A neutral Si vacancy (14-fold site) in HfMoSi4 (space group P4/mmm) (24-atom cell) was studied in LAK, where its density of states within about 0.4 eV of the Fermi energy equals 0.366 states/eV per atom.
Substitutional manganese on the nickel site (site 2 of 7) in PtNi7Ge5Si3 (space group Pm, monoclinic) (1 of 14 replaced) was studied in PET-OMat-S (machine-learned potential), where its substitutional energy equals 0.50 eV.
Within r2SCAN meta-GGA, the ZrIn3(100) surface (space group I4/mmm, tetragonal) (thickness t = 10.6 Å) is found to have a vacuum work function of 4.23 eV.
the YSc2Pd4In(10-10) surface (space group R-3m, rhombohedral) (thickness t = 5.4 Å) was studied in MS-PBEl (remark: doubtful: it includes the strain energy of another functional's geometry), where its surface energy equals 1.25 J/m2.
A (100)-cut slab of Mo2CoB2 (thickness ≈ 11 Å, Ni substituted for the outermost Co) was studied in HSE06 hybrid DFT, where its density of states within about 0.2 eV of the Fermi energy equals 0.417 states/eV per atom.
Within vdW-DF3-opt2, the TlCuHfS3(110) surface (space group Cmcm, orthorhombic) (thickness t = 7.1 Å) (remark: doubtful: it includes the strain energy of another functional's geometry) is found to have a surface energy of 0.65 J/m2.
Within revTPSS, a neutral arsenic interstitial in Fr3As (space group P6_3/mmc, hexagonal) (supercell of 24 atoms) is found to have a density of states within about 0.4 eV of the Fermi energy of 1.122 states/eV per atom.
The (010) surface of Ba3LaO4 (space group C2/m) (9.4 Å film) was studied in r2SCAN meta-GGA, where its vacuum work function equals 2.52 eV.
IrRhCo2 (space group I-4m2, tetragonal) was studied in HSE06 hybrid DFT, where its magnetic moment per atom equals 1.22 μB per atom.
Within r2SCAN meta-GGA, the ordered La2S0.5Se2.5(100) surface (space group Immm, orthorhombic) (thickness t = 4.3 Å) is found to have a CBM depth below vacuum of 2.83 eV.
Within HLE17, zinc-blende ScN is found to have a median optical transition energy of 5.587 eV.
Within HSE12, the alpha-CuAlBr4(101) surface (thickness t = 5.0 Å) is found to have a theoretical energy gap of 5.01 eV. Experimentally, bulk CuAlBr4 (P-42c) has an optical gap of 4.39 eV (powder, diffuse reflectance onset).